Calculated properties

compound; symmetry; case; measured; functional; remark; result
Cd8S7Se; Pmm2; neutral Cd interstitial, 32-atom cell; -; vdW-DF-cx; -; "calculated maximum gap around the Fermi energy 0.501 eV; calculated HOMO-LUMO gap 0.000 eV"
GaInO₃ II; -; -; GaInO3 (β-Ga2O3 type, C2/m): band gap = 3.3 eV (approximate); DD-PBE0; -; "calculated maximum gap around the Fermi energy 3.635 eV; calculated HOMO-LUMO gap 3.635 eV"
MgAl₂O₄ (magnesium aluminate); I4₁/amd; -; -; N12; -; "calculated maximum gap around the Fermi energy 5.869 eV; calculated HOMO-LUMO gap 5.869 eV"
Al₆As₅Sb; Pmm2; -; -; r²SCAN; -; "calculated maximum gap around the Fermi energy 1.181 eV; calculated HOMO-LUMO gap 1.181 eV"
Sb₂STe₂; Cm; phosphorus atom occupying a sulfur lattice site (PS) (3-fold site), 1 in every 6 substituted; -; r2SCAN+D3(BJ); -; "calculated maximum gap around the Fermi energy 0.213 eV; calculated HOMO-LUMO gap 0.000 eV"
anatase titanium dioxide; -; selenium atom occupying a titanium lattice site (SeTi), 1 in every 10 substituted; undoped TiO2 (anatase, I41/amd): band gap = 3.2 eV; MS1; -; "calculated maximum gap around the Fermi energy 2.199 eV; calculated HOMO-LUMO gap 2.199 eV"
Zn₈S₇Se; P4̄m2; cadmium atom occupying a zinc lattice site (CdZn) (site 2 of 4), 12.5% Cd-doped; -; GW (G0W0 from PBE); -; "calculated maximum gap around the Fermi energy 2.701 eV; calculated HOMO-LUMO gap 2.701 eV"
AuCuF₅; C2/c; chlorine atom occupying a fluorine lattice site (ClF) (next to 1 Au), 1 in every 20 substituted; -; LDA+U; -; "calculated maximum gap around the Fermi energy 1.104 eV; calculated HOMO-LUMO gap 1.104 eV"
Zn₂MgSeTe₂; P3m1; iodine atom occupying a tellurium lattice site (ITe) (next to 3 Mg and 1 Zn), 1 in every 18 substituted; -; r²SCAN; -; "calculated maximum gap around the Fermi energy 1.137 eV; calculated HOMO-LUMO gap 0.000 eV"
ReLi₅N₄; Pmmn; technetium atom occupying a rhenium lattice site (TcRe), 1 in every 4 substituted; -; optB88-vdW; -; "calculated maximum gap around the Fermi energy 2.707 eV; calculated HOMO-LUMO gap 2.707 eV"
HfO₂ (hafnia); P4₂/nmc; tungsten atom occupying a hafnium lattice site (WHf), 1 in every 16 substituted; undoped HfO2 (phase not stated): band gap = 5.8 eV; DSH; -; "calculated maximum gap around the Fermi energy 4.334 eV; calculated HOMO-LUMO gap 4.334 eV; total magnetization of the cell 2 Bohr magnetons; maximum atom-resolved spin moment 1.177 Bohr magnetons"
Al₅GaN₄P₂; Cm; sulfur atom occupying a phosphorus lattice site (SP) (site 2 of 2), 1 in every 8 substituted; -; HSE; -; "calculated maximum gap around the Fermi energy 1.160 eV; calculated HOMO-LUMO gap 0.000 eV"
SnSi₅C₆; Pmm2; -; -; GGA-PBEsol; -; "calculated maximum gap around the Fermi energy 0.761 eV; calculated HOMO-LUMO gap 0.761 eV"
ZrSe₂Br₂; P1̄; neutral missing selenium atom (VSe) (site 1 of 2), supercell size: 30 atoms; -; DD-r2SCANH; -; "calculated maximum gap around the Fermi energy 2.577 eV; calculated HOMO-LUMO gap 2.577 eV"
MoW₃S₇Se; Pm; neutral selenium interstitial (Seᵢ), supercell size: 24 atoms; -; MN12-SX; doubtful: the cells may differ in a second way, such as a distortion that only some of them made, so their differences needn't come from the stated change; "calculated maximum gap around the Fermi energy 0.852 eV; calculated HOMO-LUMO gap 0.852 eV"
Ag₂SiS₃; P2₁/c; manganese atom occupying a silver lattice site (MnAg) (3-fold site), 1 in every 8 substituted; -; HSE; -; "calculated maximum gap around the Fermi energy 1.417 eV; calculated HOMO-LUMO gap 0.000 eV; total magnetization of the cell 4 Bohr magnetons; maximum atom-resolved spin moment 4.094 Bohr magnetons"
AgYCaS₃; P2₁/m; neutral calcium-on-yttrium antisite defect (CaY), supercell size: 24 atoms; -; HSE; -; "calculated maximum gap around the Fermi energy 1.773 eV; calculated HOMO-LUMO gap 0.000 eV"
Hf2TiS5Se; -; neutral S vacancy (site 3 of 5) in a sheet, 27-atom cell; -; r²SCAN; -; "calculated maximum gap around the Fermi energy 1.110 eV; calculated HOMO-LUMO gap 0.000 eV"
Fr2RbNbTe4; I-42m; neutral Rb-on-Fr antisite, 32-atom cell; -; r²SCAN; -; "calculated maximum gap around the Fermi energy 1.491 eV; calculated HOMO-LUMO gap 1.491 eV"
MnC2N2S2; P-1; neutral N-on-C antisite, 28-atom cell; undoped MnC2N2S2 (C2/m): band gap = 4.2 eV (powder, diffuse reflectance); r2SCAN+rVV10; -; "calculated maximum gap around the Fermi energy 1.079 eV; calculated HOMO-LUMO gap 1.079 eV"
K₂H₆PbO₆; R3̄; -; -; PBEsol0; -; "calculated maximum gap around the Fermi energy 4.658 eV; calculated HOMO-LUMO gap 4.658 eV"
C15 Al₂Pu; -; -; band gap = 0 eV (MgCu2 type, metallic, no gap); HSE; -; "calculated maximum gap around the Fermi energy 0.247 eV; calculated HOMO-LUMO gap 0.247 eV; maximum atom-resolved spin moment 5.221 Bohr magnetons"
wurtzite-derived Mg₂PN₃; -; niobium atom occupying a magnesium lattice site (NbMg), 1 in every 12 substituted; undoped Mg2PN3 (Cmc21): band gap = 5.3 eV (powder, N K-edge X-ray emission and absorption spectroscopy); HSE; -; "calculated maximum gap around the Fermi energy 1.783 eV; calculated HOMO-LUMO gap 1.572 eV; total magnetization of the cell 3 Bohr magnetons"
AlK₃O₃; C2/m; neutral missing aluminum atom (VAl), supercell size: 28 atoms; -; r²SCAN; -; "calculated maximum gap around the Fermi energy 2.436 eV; calculated HOMO-LUMO gap 0.508 eV"